First-principles data

formula, symmetry, case, functional, remark, result, experiment
germanium tetrafluoride, I4̄3m, at a pressure of 2 GPa, HSE06+D3, -, unit cell dimension a 5.211 Å; ρ 3.489 g/cm³; mean nearest-neighbour distance 1.688 Å; min. Ge–1NN distance 1.688 Å; distance from germanium to the furthest atom in its first coordination sphere 1.688 Å; ΔV/V -13.84 %, "GeF4 (I-43m) at ambient pressure: a = 5.485 Å (diffraction), density = 3.148 g/cm³ (solid)"
LaNaOSe, P4/nmm, -, vdW-DF-C09, -, volume per atom 20.8 A^3/atom, -
MgZn₅S₆, P3m1, -, DFT-PBEsol, -, calculated smallest direct gap 2.151 eV, -
MgZn₃SSe₃, P3m1, -, DFT-PBEsol, -, static dielectric constant ε_0 9.2, -
InGaAlBAs₄, I4̄, lattice fixed to that of InGaAlBP₄, DFT-HSE06, -, calculated VBM–CBM gap 1.44 eV, -
SnGeSi₆, R3, -, OFR2, doubtful: it includes the strain energy of another functional's geometry, E_form 0.19 eV per atom, -
V₂GaC, P6₃/mmc, +1.2% uniaxial deformation along [112̄0], PET-OMat-S (machine-learned potential), -, energy relative to the unstrained structure 1.374 meV per atom; longitudinal stress in uniaxial tension (+) or compression (−) 3.006 GPa, -
VGeSi, I4mm, -, DFT (LDA), without LO-TO splitting, highest optical phonon frequency at Γ 342 cm^-1, -
CdBeSe₂, Cm, -, DFT-PBEsol, -, m_e* 0.15 m0, -
SnPbAuI₇, P1, -, DFT (LDA), doubtful: it includes the strain energy of another functional's geometry, alloy formation enthalpy from the P1̄ parent compounds Pb₂AuI₇ and Sn₂AuI₇ 1.404 meV per atom, -
Lu₄Se₃O₄, Amm2, -, DFT-PBEsol, without LO-TO splitting, highest optical phonon frequency at Γ 532 cm^-1, -
tellurium dioxide, Pmc2₁, -, HSE06+D3(BJ), -, calculated smallest direct gap 4.723 eV, "TeO2 (alpha-TeO2 (paratellurite), P41212): smallest direct gap = 3.79 eV (powder, diffuse reflectance spectroscopy)"
TaAu₃, Pmmm, -, DFT-r2SCAN, -, volume per atom 17.5 A^3/atom, -
CdZnSSe, Pm, -, DFT-PBEsol, -, volume per atom 23.4 A^3/atom, -
CdIrF6, R-3, -, SevenNet-l3i5 (machine-learned potential), -, G_Hill 8.17 GPa; Young's modulus (Voigt–Reuss–Hill average) 20.93 GPa; elastic stiffness coefficient c11 22.99 GPa; elastic stiffness coefficient c12 4.82 GPa; elastic stiffness coefficient c13 16.81 GPa; elastic stiffness coefficient c33 41.07 GPa, -
Ga₈PAs₃Sb₄, R3m, -, PET-MAD-S 1.6 (machine-learned potential), -, bulk elastic modulus 57 GPa, -
zinc-blende GaSb, F-43m, -, DFT (LDA), -, volume per atom 27.8 A^3/atom, -
InGaBAlP4, Pm, -2.4% uniaxial strain along [001], DFT-PBEsol, without LO-TO splitting, highest optical phonon frequency at Γ 647 cm^-1, -
Be₂Zn₃Se₄Te, R3m, -1% (112̄0) biaxial strain, DFT-HSE06, -, unit cell dimension a 3.923 Å; unit cell dimension c 47.98 Å; ρ 5.081 g/cm³; mean nearest-neighbour distance 2.364 Å; min. Be–1NN distance 2.203 Å; distance from beryllium to the furthest atom in its first coordination sphere 2.423 Å, -
InMoO₄F, C2/m, +3% uniaxial deformation along [001], DFT-r2SCAN, doubtful: two programs disagree under PBEsol, unit cell dimension c 8.592 Å, -
Ca₂RhAgN, P4/mmm, -, DFT-HSE06, -, bulk elastic modulus 78 GPa, -
Cd₆S₅Te, P3m1, -, MS2, doubtful: the gap is so narrow that the bands may be crossed or inverted, calculated VBM–CBM gap 0.09 eV, -
RbCN, Pmmn, -, DFT-HSE06, -, E_form -0.31 eV per atom, RbCN (Fm-3m): formation enthalpy = -117 kJ/mol (298.15 K)
Ni3Au3Pd2, C222, -, DFT-PBEsol, -, bulk elastic modulus 195 GPa, -
Hf₃Al₂B₄, R32, -0.8% uniaxial deformation along [11̄00], BEEF-vdW, -, volume per atom 12.4 A^3/atom, -
rhombohedral perovskite potassium niobate, -, -0.75% uniaxial deformation along [11̄00], DFT-HSE06, -, calculated VBM–CBM gap 3.45 eV, -
Ir₂AgAuSn₈, I4/mmm, -, DFT-HSE06, -, electronic density of states near the Fermi level (within about 0.4 eV) 0.359 states/eV per atom, -
KCdSbBr₅Cl, P1, -, LAK, doubtful: it includes the strain energy of another functional's geometry, alloy formation enthalpy from the P312 parent compounds KCdSbCl₆ and KCdSbBr₆ -0.497 meV per atom, -
germanium dioxide, Pnma, -, DFT-r2SCAN, -, volume per atom 12.1 A^3/atom, GeO2 (P42/mnm): volume = 9.23 Å³/atom (diffraction)
V3Re, Fm-3m, -, DFT-PBEsol, -, "electronic density of states near the Fermi level (within about 0.2 eV) 0.919 states/eV per atom; Fermi-surface average of v_F 4.834 10⁵ m/s; direction-averaged Drude plasma frequency 7.280 eV; product of resistivity and electron mean free path, averaged over directions 5.566 10⁻¹⁶ Ω m²", -
LuZr3N4, Pm-3m, -, DFT-r2SCAN, -, volume per atom 12.3 A^3/atom, -
CaMn₂O₈, P3̄m1, -, PET-OMat-S+D3(BJ) (machine-learned potential), without LO-TO splitting, highest optical phonon frequency at Γ 1005 cm^-1, -